Simulation summary

1. Zn2AsF (space group R3m, rhombohedral), at 15 GPa: r2SCAN mean atomic volume 13 Å³ per atom
2. B2 MnNi, -1.2% biaxial strain in the (110) plane: PBE (remark: not the ground state) mean atomic volume 12 Å³ per atom; vs experimental value: unstrained MnNi (Pm-3m): volume 13.23 Å³/atom (diffraction)
3. FeCo (space group R-3m, rhombohedral): PBEsol mean atomic volume 11 Å³ per atom; vs experimental value: FeCo (Pm-3m): volume 11.66 Å³/atom (diffraction)
4. GaIn2SbAs2 (space group I-4m2, tetragonal): PBE+D4 mean atomic volume 29 Å³ per atom
5. Mg2SnGeO6 (space group R3, rhombohedral): rigid-ion Morse (force field) mean atomic volume 10 Å³ per atom
6. wurtzite-derived ZnSiN2, -0.75% uniaxial strain along [100]: MACE-MPA-0+D3(BJ) (machine-learned potential) mean atomic volume 10 Å³ per atom
7. Si3As3N (space group P6_3/m, hexagonal), +3% biaxial strain in the (0001) plane: PET-OMat-S+D3(BJ) (machine-learned potential) mean atomic volume 21 Å³ per atom
8. Cd5HgS6 (space group P3m1): PBE mean atomic volume 27 Å³ per atom
9. 10H-ZnS (space group P6_3mc, hexagonal), started as P63mc (form 1): Stillinger-Weber (force field) mean atomic volume 20 Å³ per atom; vs experimental value: volume 19.76 Å³/atom (10-layer polytype, diffraction)
10. CsSrI3 (space group Cm): MACE-MPA-0 (machine-learned potential) mean atomic volume 55 Å³ per atom
11. TiMoN2 (space group P-6m2, hexagonal), +1.6% biaxial strain in the (0001) plane: PBE mean atomic volume 10 Å³ per atom
12. LuMn2Sb2 (space group P-3m1, trigonal): PBEsol mean atomic volume 22 Å³ per atom